Calculations on WPtSe2Te2 (P2/m) with optB88-vdW yield an isotropic shear modulus μ (Hill approximation) of 16.18 GPa and an E$_{VRH}$ of 41.97 GPa. With PBE, we obtain for YScSi$_{2}$O$_{7}$ (C2, monoclinic) (-1% (001) biaxial strain) a strain energy of 1.873 meV/atom and an avg. in-plane stress (+ = tension) of -2.209 GPa. As measured, TiFe2 (P63/mmc) has an ordered moment of 1.4 μB (for Fe, the largest, on the 6h site, at 4 K). Calculations on hexagonal Laves phase TiFe$_{2}$ with LDA yield a density of electronic states g(E) within roughly 0.4 eV on either side of the Fermi level of 1.302 states/eV per atom, a spin polarization near E$_{F}$ of -6.94 % and a highest spin moment of any atom of 0.632 μB. Experimentally, In2Se3 (hexagonal) has a formation enthalpy of -0.711 eV/atom. With PET-OMAD-S (machine-learned potential), we obtain for γ-In$_{2}$Se$_{3}$ a ΔH$_{f}$ of -0.49 eV atom⁻¹.